Calculated properties

Q: What does r²SCANh give for antifluorite dilithium sulfide in #225?
A: The formation energy from the elements is -1.53 eV per atom.
In experiments on it, the formation enthalpy is -441 kJ/mol (298 K).

Task: estimate the PET-OMATPES (a learned potential that was trained on r²SCAN), at its own relaxed structure and not DFT's result for Swarts reagent (SbF3) in #40.
Answer: formation energy from the elements -2.51 eV per atom
When it is measured, the formation enthalpy is -217.2 kcal/mol (298 K).

Task: estimate the PBEsol result for LiSrBO3 in #14.
Answer: formation energy from the elements -2.70 eV per atom

Task: estimate the vdW-DF-cx result for the Pd-Ga compound Pd2Ga in #62.
Answer: formation energy from the elements -0.65 eV per atom
In the lab, Pd2Ga (Pnma) shows a formation enthalpy of -193.2 kJ/mol (powder, direct synthesis calorimetry).

Task: estimate the r²SCAN result for cesium hexaiodostannate(IV) (Cs2SnI6) in #225.
Answer: formation energy from the elements -1.08 eV per atom

Task: estimate the vdW-DF2 result for rock salt sodium bromide.
Answer: formation energy from the elements -1.72 eV per atom
As measured, NaBr (Fm-3m) has a formation enthalpy of -361 kJ/mol (compiled standard enthalpy).

Task: estimate the r²SCAN+U result for BaMnF4 in Cmc21.
Answer: formation energy from the elements -3.58 eV per atom

Q: What does revPBE+D3 give for Heusler Ru2TiSn in #225?
A: The formation energy from the elements is -0.65 eV per atom.

Task: estimate the r²SCANh result for spinel manganese thiochromite in #227.
Answer: formation energy from the elements -1.20 eV per atom

Task: estimate the r²SCAN0 result for α-bismuth orthotantalate.
Answer: formation energy from the elements -2.42 eV per atom

Task: estimate the LAK result for strontium gold silicide (SrAuSi3) in #107.
Answer: formation energy from the elements -0.20 eV per atom

Q: What does r²SCANh give for Cd4P2I3 in #61?
A: The formation energy from the elements is -0.49 eV per atom.

Task: estimate the revPBE result for EuPO4 in P21/c.
Answer: formation energy from the elements -2.52 eV per atom
Measurements on it find a formation enthalpy of -1870 kJ/mol (powder, 298 K, oxide melt solution calorimetry).

Q: What does r²SCAN+D3 give for Mo2S3 in P21/m?
A: The formation energy from the elements is -0.84 eV per atom.
Measurements on it find a formation enthalpy of -0.859 eV/atom (298 K).

Task: estimate the BEEF-vdW result for Na3MoO4Cl in #129.
Answer: formation energy from the elements -2.11 eV per atom

Task: estimate the OFR2 result for the Ta-Ni compound TaNi3 in #11.
Answer: formation energy from the elements -0.37 eV per atom

Q: What does MS2 give for cesium thulium cadmium telluride (CsTmCdTe3) in #63?
A: The formation energy from the elements is -1.11 eV per atom.

Q: What does rev-vdW-DF2 give for sodium indium telluride (NaInTe2) in #140?
A: The formation energy from the elements is -0.56 eV per atom.

Q: What does r²SCAN+rVV10, corrected for spin-orbit coupling give for Bi4Si3O12 in I-43d?
A: The formation energy from the elements is -2.12 eV per atom.

Task: estimate the HSEsol result for C15 GdFe2 in #227.
Answer: formation energy from the elements 0.09 eV per atom
Experiment gives it a formation enthalpy of -35 kJ/mol (at 298 K, by solution calorimetry).

Task: estimate the PBEsol result for argyrodite-type Ag7AsS6.
Answer: formation energy from the elements -0.07 eV per atom
Experiment gives it a formation enthalpy of -201 kJ/mol, or -0.149 eV per atom (by electromotive force measurements).

Task: estimate the optB86b-vdW result for cesium indium telluride (CsInTe2) in #15.
Answer: formation energy from the elements -0.74 eV per atom

Task: estimate the r²SCAN result for rubidium metaborate (RbBO2) in #167.
Answer: formation energy from the elements -2.43 eV per atom
In experiments on it, the formation enthalpy is -2.516 eV/atom (298 K).

Task: estimate the r²SCAN+D3 result for honeycomb sodium iridate.
Answer: formation energy from the elements -1.41 eV per atom

Q: What does RPBE give for NaCl-type rubidium hydride?
A: The formation energy from the elements is -0.11 eV per atom.
In experiments on it, the formation enthalpy is -50 kJ/mol (298 K).

Q: What does rVV10 give for barite-type barium chromate(VI)?
A: The formation energy from the elements is -2.63 eV per atom.
In experiments on it, the formation enthalpy is -342.2 kcal/mol (298 K).

Q: What does PET-OMat (a learned potential that was trained on PBE), at its own relaxed structure and not DFT's give for cotunnite-type lead dibromide in #62 (remark: in space group Cmce)?
A: The formation energy from the elements is -0.95 eV per atom.
Experimentally, it has a formation enthalpy of -278.7 kJ/mol (standard enthalpy quoted from a thermochemical table).

Task: estimate the optB88-vdW result for gillespite (BaFeSi4O10).
Answer: formation energy from the elements -2.79 eV per atom

Q: What does vdW-DF2 give for Ba4B11O20F in #36?
A: The formation energy from the elements is -2.91 eV per atom.

Task: estimate the HSEsol result for A15 V3Sn.
Answer: formation energy from the elements -0.39 eV per atom
Experimentally, it has a formation enthalpy of -66.9 kJ/mol (cubic, 298 K).

Task: estimate the PET-OMat (a learned potential that was trained on PBE), at its own relaxed structure and not DFT's result for dipotassium tetraborate (K2B4O7) in #2.
Answer: formation energy from the elements -2.40 eV per atom
In the lab, K2B4O7 (phase not stated) shows a formation enthalpy of -796.9 kcal/mol, or -2.658 eV/atom (polycrystal, 298 K, solution calorimetry).

Task: estimate the PBE0 result for C15 LuFe2 in #227.
Answer: formation energy from the elements 0.04 eV per atom